Simulation summary

Within revPBE, Fe6CoNi [Amm2] is found to have a net magnetic moment μ of 2.16 μB/atom.
Within r2SCAN, Li2TaOsO6 [R3] is found to have a net magnetic moment μ of 0.30 μB/atom.
Mn2P [P-62m] (spins ferromagnetic) was studied in PBEsol, where its net magnetic moment μ equals 1.13 μB/atom.
Pb$_3$VO$_4$F [I4/mcm, tetragonal] was studied in PBE+U, where its net magnetic moment μ equals 0.00 μB/atom.
Fe$_2$Co$_2$PtNi [P4/mmm, tetragonal] was studied in TPSS, where its net magnetic moment μ equals 1.72 μB/atom.
Within PBEsol, Ni$_3$Fe [Pmmn, orthorhombic] (+4.5% shear strain between [100] and [001]) is found to have a net magnetic moment μ of 1.12 μB/atom. When unstrained Ni3Fe (Cu3Au type, Pm-3m) is measured, the saturation moment per atom is 1.2 μB (0 K, ordered state).
Mn$_3$PtF$_8$ [P$\bar{4}$2m, tetragonal] was studied in PBE, where its net magnetic moment μ equals 0.25 μB/atom.
Within PBEsol, ScBiTi2O6 [P4/mmm] is found to have a net magnetic moment μ of 0.04 μB/atom.
NbVO$_4$ [Pmn2$_1$, orthorhombic] (+2.25% uniaxial strain along [010], other dimensions held) was studied in PBEsol, where its net magnetic moment μ equals 0.32 μB/atom.
Ba$_3$Ru$_2$O$_7$ [I4/mmm, tetragonal] (+2% uniaxial strain along [001]) was studied in LDA (remark: doubtful), where its net magnetic moment μ equals 0.07 μB/atom.
Within MS2, PdFe [Pm$\bar{3}$m, cubic] (remark: not the ground state) is found to have a net magnetic moment μ of 1.74 μB/atom. Measurements on PdFe (alloy, Fm-3m) find a saturation moment per atom of 1.685 μB (magnetic induction).
Within LDA, lacunar spinel Mo$_4$GaSe$_8$ is found to have a net magnetic moment μ of 0.00 μB/atom.
NbMnSi [P$\bar{6}$2m, hexagonal] was studied in r²SCAN+rVV10, where its net magnetic moment μ equals 0.79 μB/atom.
Within WC, Fe$_2$SbBr [R$\bar{3}$m, rhombohedral] is found to have a net magnetic moment μ of 1.23 μB/atom.
Within r2SCAN, LiErTa [P6$_3$/mmc, hexagonal] is found to have a net magnetic moment μ of 1.06 μB/atom.
Within PBEsol, La2CoSnO6 [P4/mmm] (at 9 GPa) (remark: doubtful) is found to have a net magnetic moment μ of 0.05 μB/atom.
Within r2SCAN, VMoSSe3 [P3m1] is found to have a net magnetic moment μ of 0.17 μB/atom.
Within r2SCAN, cubic NiCr$_2$O$_4$ is found to have a net magnetic moment μ of 0.57 μB/atom. In the lab, it shows a saturation moment per atom of 0.0471 μB (spinel).
Sr2RuHfO6 [I4/m] was studied in LDA, where its net magnetic moment μ equals 0.20 μB/atom.
CoAl [R$\bar{3}$m, rhombohedral] was studied in rev-vdW-DF2, where its net magnetic moment μ equals 0.30 μB/atom.
AgCrSeTe [R3m] (+3% biaxial strain in the (0001) plane) was studied in LDA, where its net magnetic moment μ equals 0.75 μB/atom.
Within LDA, NbCo [Pm$\bar{3}$m, cubic] is found to have a net magnetic moment μ of 0.00 μB/atom.
Within PBE, Mo$_3$Co$_2$Al$_6$ [P$\bar{1}$, triclinic] is found to have a net magnetic moment μ of 0.00 μB/atom.
Within PBE, IrCuF8 [Imm2] (-1.5% uniaxial strain along [100]) is found to have a net magnetic moment μ of 0.20 μB/atom.
IrCo2Ni [P4/mmm] (at 12 GPa) was studied in PBEsol, where its net magnetic moment μ equals 0.99 μB/atom.
FeNi$_2$TeO$_6$ [R3, rhombohedral] (+2% biaxial strain in the (0001) plane) was studied in PBE+U (remark: not the ground state; doubtful), where its net magnetic moment μ equals 0.81 μB/atom.
Within vdW-DF-cx, FeCoPdMn [Pmmm, orthorhombic] is found to have a net magnetic moment μ of 2.15 μB/atom.
CoTe [P6$_3$/mmc, hexagonal] (on the lattice of CrTe) was studied in PBEsol, where its net magnetic moment μ equals 0.40 μB/atom.
Mn$_3$Fe$_5$ [Cmm2, orthorhombic] (at 6 GPa) was studied in PBEsol, where its net magnetic moment μ equals 1.55 μB/atom.
WFe2B3 [Amm2] was studied in LDA, where its net magnetic moment μ equals 0.39 μB/atom.
Within PBE+U, Gd3Cu2Ga7 [R-3m] is found to have a net magnetic moment μ of 1.82 μB/atom.
Within PBEsol, Mo$_2$RuCo [P4/mmm, tetragonal] (on the lattice of Ta2RuCo) (remark: doubtful) is found to have a net magnetic moment μ of 0.53 μB/atom.